First-principles data

Formula; Space group; System; Method; Bulk modulus [GPa]; lab value
BaMgF4; Cmc21; -; PET-OMAD, Reuss's bound at 300 K, on a structure that the potential relaxed and DFT didn't; 54; bulk modulus = 60.65 GPa (orthorhombic, 293 K, adiabatic, Hill average of single-crystal constants, ultrasonic pulse)
hcp Zn; P63/mmc; -; RPBE, Reuss's bound, as under hydrostatic pressure; 46; bulk modulus = 59.8 GPa (hcp)
tellurobismuthite (Bi2Te3); -; -; PBE+D3; 36; bulk modulus = 28.1 GPa (powder, equation-of-state fit below 3.2 GPa)
strontianite (SrCO3); Pnma; -; PBE0, Reuss's bound, as under hydrostatic pressure; 58; bulk modulus = 62 GPa (powder, high-pressure X-ray diffraction)
orthorhombic SnCaO3; -; -; revPBE; 134; bulk modulus = 166 GPa (powder, ultrasonic interferometry)
Fe4LaSb12; Im-3, cubic; -; rVV10; 80; bulk modulus = 89 GPa (skutterudite, 298 K, 99% dense)
scheelite-type ZrGeO4; -; -; LAK; 218; bulk modulus = 238 GPa (high-pressure angle-dispersive powder X-ray diffraction)
rock-salt TiC; Fm-3m; -; r2SCAN+rVV10; 267; bulk modulus = 242 GPa (rock-salt)
hcp Gd; P63/mmc; -; DFT (PBEsol); 38; bulk modulus = 38.3 GPa (298 K, isothermal)
alpha-Cr; -; -; r2SCAN+rVV10; 113; bulk modulus = 152.3 GPa (bcc, 298 K, derived from single-crystal elastic constants)
perovskite ZnKF3; -; -; r2SCAN, Reuss's bound at 300 K; 79; bulk modulus = 79.97 GPa (perovskite, 295 K, adiabatic, ultrasonic pulse)
AlB2-type TaB2; P6/mmm, hexagonal; -; HSE06 hybrid DFT; 326; bulk modulus = 336.3 GPa (AlB2-type hexagonal, powder, equation of state from high-pressure X-ray diffraction)
rock-salt NaBr; Fm-3m; -; r2SCAN0; 22; bulk modulus = 19.9 GPa (298 K)
rhombohedral B4C; R-3m; -; PET-MAD, Reuss's bound at 300 K, on a structure that the potential relaxed and DFT didn't; 208; bulk modulus = 234.9 GPa (ceramic, 298 K, ultrasonic)
rock-salt LaTe; Fm-3m; -; vdW-DF2; 46; bulk modulus = 60.6 GPa
rutile ZnF2; P42/mnm; on the r2SCAN structure; RPA; 111; bulk modulus = 105.2 GPa (adiabatic)
V2Ni3O8; Cmce, orthorhombic; -; r2SCANh; 148; bulk modulus = 139 GPa (orthorhombic kagome staircase, 300 K, high-pressure synchrotron powder XRD)
Bi5Ti3Cs; P6/mmm, hexagonal; -; rev-vdW-DF2; 29; -
tetragonal WPbO4; -; -; DFT (PBE); 65; bulk modulus = 64 GPa (scheelite type, high-pressure unit-cell compression)
cubic NiO; -; -; BLYP; 174; bulk modulus = 199 GPa (bunsenite, isothermal, XRD compression)
A15 Mo3Si; Pm-3n; -; HSEsol; 295; -
spinel Cr2NiO4; Fd-3m, cubic; -; r2SCAN0; 211; Cr2NiO4 (I41/amd): bulk modulus = 183 GPa (powder, 300 K, synchrotron XRD in helium-loaded diamond-anvil cell)
B2 MgAg; Pm-3m; -; r2SCAN+D3; 76; bulk modulus = 66 GPa
In2HgTe4; I-42m, tetragonal; -; r2SCAN+D4; 29; bulk modulus = 29.9 GPa (defect stannite, single crystal, 77 K, ultrasonic)